Simulation summary

Calculations on Ag substituting for Cu in MgCu4In (F-43m) (1 in 16) with HSE yield an energy of substitution of 0.29 eV.
With GW (G₀W₀@r²SCAN), we obtain for Sc3Al3WO12 (R3, no. 146) a calculated largest Eg near the Fermi energy of 5.267 eV and a calculated HOMO-LUMO gap of 5.267 eV.
With DFT-LDA, we obtain for C_i^0 in Pd9AgSn2 (P4/mmm, no. 123) (24-atom supercell) an electronic density of states near the Fermi level (within about 0.4 eV) of 0.546 states/eV per atom.
With HSE, we obtain for the (110) surface of HfZr4C5 (I4/mmm) (9.3 Å film) a work function of 4.07 eV.
With r²SCAN+rVV10+SOC, we obtain for V_N^0 in Sr6AuN (C2/m, no. 12) (32-atom supercell) an electronic density of states near the Fermi level (within about 0.4 eV) of 0.770 states/eV per atom.
With HSE, we obtain for Sb_Bi (site 1 of 2) in Ni2InBi (P-6m2, no. 187) (1 in every 9 substituted) an electronic density of states near the Fermi level (within about 0.4 eV) of 0.395 states/eV per atom.
Calculations on the (100) surface plane of Pd3Au8 (C2/m, no. 12) (8.6 Å thick) with r²SCAN yield an electronic density of states near the Fermi level (within about 0.2 eV) of 0.294 states/eV per atom.
Calculations on Li17CoO18 (R3m) (far pair) with r²SCAN+rVV10 yield a calculated HOMO-LUMO gap of 0.396 eV.
Calculations on the (0001) surface plane of TiIr3 (P6_3/mmc, no. 194) (8.8 Å thick) with r²SCAN yield an electronic density of states near the Fermi level (within about 0.2 eV) of 1.115 states/eV per atom.
With PET-OMat-S (machine-learned potential), we obtain for La8AsP2NS3 (C2/m, no. 12) a S-wave velocity of the polycrystalline material of 2.778 km s⁻¹ and an elastic Debye temperature θD of 303.7 K.
Calculations on the (010) surface plane of Cd3ZnS3Se (Cm, no. 8) (10.2 Å thick) with GGA-PBEsol yield a γ_surf of 0.34 J/m2.
Calculations on Ba2ScTaO6 (P4/mmm) with HSE yield a calculated band-gap energy of 2.52 eV. In experiments on Ba2ScTaO6 (Fm-3m), the band gap is 4.66 eV (powder, diffuse reflectance).
Calculations on the (100) surface plane of U2Pt2In (P4/mbm, no. 127) (3.8 Å thick) with GGA-PBEsol (remark: not the ground state) yield an average nearest-neighbor distance ⟨dNN⟩ of 2.736 angstrom, a geometric slab thickness excluding atomic radii of 2.261 angstrom and a smallest interatomic separation of 2.714 angstrom.
With BEEF-vdW, we obtain for the (001) surface plane of La2WN4 (Fddd, no. 70) (13.1 Å thick) a VBM depth below vacuum of 5.22 eV.
With N12, we obtain for Pd3Ni3Ge2Si (P-62m) an electronic density of states near the Fermi level (within about 0.2 eV) of 0.282 states/eV per atom.
Calculations on Ti_Ru (site 2 of 2) in 6H-barium ruthenium trioxide (P6_3/mmc, no. 194) (1 in every 6 substituted) with r²SCAN (remark: doubtful) yield a total magnetic moment per cell of 4 Bohr magnetons.
Calculations on Ge substituting for C (site 3 of 8) in WSiC2 (R3m) (12.5% Ge) with HSE yield an electronic density of states near the Fermi level (within about 0.4 eV) of 0.330 states/eV per atom.
Calculations on the (010) surface plane of K2Li2ThS4 (C2/m, no. 12) (8.2 Å thick) with r²SCAN+SOC (remark: doubtful: it includes the strain energy of another functional's geometry) yield a γ_surf of 0.78 J/m2.
Calculations on Zr8GaCo3 (P422, no. 89) with r²SCAN+rVV10 yield an electronic density of states near the Fermi level (within about 0.4 eV) of 1.186 states/eV per atom and an energy relative to the composition-weighted average of Zr2Co and Zr2Ga in their I4/mcm forms of 41.56 meV/atom.
Calculations on Sc substituting for Sn in CaSnO3 (R-3) (1 in 8) with DFT-LDA yield a total magnetic moment per cell of 0.998 Bohr magnetons and a maximum spin magnetic moment on a single atom of 0.116 Bohr magnetons.
With HSE, we obtain for a (100) thin film of InGaN2 (approximately 8 Å in thickness, {11-20}-oriented in the parent hexagonal frame, aluminum in place of the outermost indium) a calculated direct gap Eg,dir of 2.155 eV.
Calculations on Pb_Al in Ti2Al (I4/mmm, no. 139) (1 in every 9 substituted) with GGA-PBEsol yield an electronic density of states near the Fermi level (within about 0.4 eV) of 0.991 states/eV per atom.
With HSE, we obtain for V_Sc^0 (site 2 of 2) in YSc4AlN6 (P2/m, no. 10) (24-atom cell, chemical potentials of the pure elements) (remark: doubtful: it includes the strain energy of another functional's geometry) a formation energy E_f of 10.04 eV.
With HSE, we obtain for a neutral H interstitial in Na2AgP (Cmcm) (32-atom cell, from the pure elements) (remark: doubtful: it includes the strain energy of another functional's geometry) a formation energy E_f of 0.94 eV.
With DFT-LDA, we obtain for Hf_Cu in delafossite ScCuO2 (R-3m, no. 166) (1 in every 7 substituted) (remark: doubtful: it includes the strain energy of another functional's geometry) an energy of substitution of -0.62 eV.
Calculations on the (100) surface plane of HgZn4S4Se (Imm2, no. 44) (3.9 Å thick) with r²SCAN yield an average nearest-neighbor distance ⟨dNN⟩ of 2.286 angstrom, a geometric slab thickness excluding atomic radii of 2.687 angstrom and a smallest interatomic separation of 2.238 angstrom.
With r²SCAN, we obtain for Sb_Pt in tetragonal diplatinum silicide (1 in every 16 substituted) an energy of substitution of 3.79 eV.
Calculations on TlCrO2Cl2 (Pmm2, no. 25) with r²SCAN+rVV10 yield a magnetic moment per atom of 0.50 μB/atom.
With DFT-LDA, we obtain for the (11-20) surface of Na4AgI5 (R-3m) (6.7 Å film) a CBM depth below vacuum of 2.65 eV.
Calculations on Mo_W^0 in TaW2Mo5 (I4/mmm, no. 139) (32-atom supercell) with HSE yield an electronic density of states near the Fermi level (within about 0.4 eV) of 0.386 states/eV per atom.
With rev-vdW-DF2, we obtain for F_i^0 in Zn8SeTe7 (Cm, no. 8) (32-atom cell, chemical potentials of the pure elements) (remark: doubtful: it includes the strain energy of another functional's geometry) a formation energy E_f of -1.86 eV.
Calculations on Y2Ag2MgGa2 (C2/m) with r²SCAN+D3(BJ)-ATM+SOC yield a V/N of 20.9 Å³ per atom.